Task: estimate the DFT-PBE result for the (010) intermetallic NiCu5 surface (space group C2/m, monoclinic) (film 5.4 angstroms in thickness).
Answer: specific surface energy 1.6 J m⁻²

Q: What does DFT-PBE give for the (110) surface of Ca3BN3 (space group P4/mmm) (12.6 Å film)?
A: The specific surface energy is 0.6 J m⁻².

Q: What does PBE0@PBE give for an ultrathin sheet of Bi3SbTe6 (space group Cm, monoclinic) (3-layer-thick film) (remark: doubtful)?
A: The electron affinity (EA) is 4.1 eV.

Q: What does MACE-MPA-0 (machine-learned potential) give for a neutral Sn vacancy in orthorhombic tin monoselenide (space group Pnma, orthorhombic) (32-atom supercell, Se-rich conditions) (remark: doubtful: it includes the strain energy of another functional's geometry)?
A: The defect formation energy is 0.4 eV.

Task: estimate the HSE06@PBE result for an ultrathin sheet of gallium(II) sulfide (GaS) (space group P-6m2, hexagonal) (1L nanosheet).
Answer: calculated bandgap 3.3 eV
In experiments on GaS (2H hexagonal, P63/mmc), the band gap is 2.7 eV (few layers, 5 layers, spectroscopic imaging ellipsometry).

Q: What does DFT (r2SCAN) give for Pb substituting for In (next to 3 As and 1 P) in CuPt-ordered In2PAs (space group R3m) (1 in 14)?
A: The unit cell dimension a is 4.263 Å, the unit-cell parameter c is 21.03 Å, the average nearest-neighbor distance at the 4-coordinate dopant site is 2.736 Å and the atomic volume change ΔΩ/Ω0 is 1.942 %.

Task: estimate the DFT-PBE result for intermetallic FeCo (space group Cmmm, orthorhombic).
Answer: unit cell dimension a 2.824 Å, unit cell dimension b 4.043 Å, unit-cell parameter c 3.998 Å, calculated density 8.353 g/cm³, ⟨dNN⟩ 2.447 Å and shortest interatomic distance d_min 2.447 Å
Experimentally, FeCo (phase not stated) has a density of 8031 kg/m³.

Task: estimate the PBE+D3(BJ) result for the niobium tungsten sulfide NbWS4 (space group Pm, monoclinic).
Answer: unit cell dimension a 5.615 Å, unit cell dimension b 3.233 Å, unit-cell parameter c 6.176 Å, calculated density 6.296 g/cm³, ⟨dNN⟩ 2.418 Å and β (conventional cell) 107.7 deg

Q: What does PBE0@PBE give for a neutral O vacancy (3-fold site) in HfZr2SiO8 (space group I-4, tetragonal) (24 atoms/cell)?
A: The calculated width of the largest electronic gap close to EF is 3.289 eV and the calculated energy of the lowest unoccupied state relative to the highest occupied state is 2.988 eV.

Task: estimate the r²SCAN+rVV10 result for ordered MoS0.5SeTe0.5 (space group P3m1, trigonal).
Answer: calculated width of the largest electronic gap close to EF 0.491 eV and calculated energy of the lowest unoccupied state relative to the highest occupied state 0.491 eV

Task: estimate the DFT-PBE result for neutral interstitial Li in ordered In0.25Ga0.75Sb (space group P-43m, cubic) (32 atoms/cell).
Answer: calculated energy of the lowest unoccupied state relative to the highest occupied state 0.000 eV

Task: estimate the SevenNet-0 (machine-learned potential) result for intermetallic Li4Ag8Zn3Ga (space group Pm-3m, cubic).
Answer: formation energy per atom -0.2 eV per atom

Q: What does DFT-PBE give for the hafnium tantalum niobium nitride HfTaNb2N4 (space group P3m1, trigonal)?
A: The unit cell dimension a is 3.015 Å, the unit-cell parameter c is 11.14 Å, the calculated density is 11.38 g/cm³, the ⟨dNN⟩ is 2.215 Å and the shortest interatomic distance d_min is 2.195 Å.

Task: estimate the DFT-PBEsol result for neutral interstitial O in platinum telluride PtTe (space group R-3m, rhombohedral) (28 atoms/cell).
Answer: density of states N(E) averaged over approximately EF ± 0.4 eV 0.433 states/eV per atom

Task: estimate the PBEsol+D3(BJ) result for the (100) surface of LiCu3 (space group I4/mmm) (3.6 Å film) (remark: doubtful: it includes the strain energy of another functional's geometry).
Answer: specific surface energy 1.8 J m⁻²

Q: What does DFT-PBEsol give for Hf4NbC3N2 (space group Imm2, orthorhombic)?
A: The formation energy per atom is -1.4 eV per atom.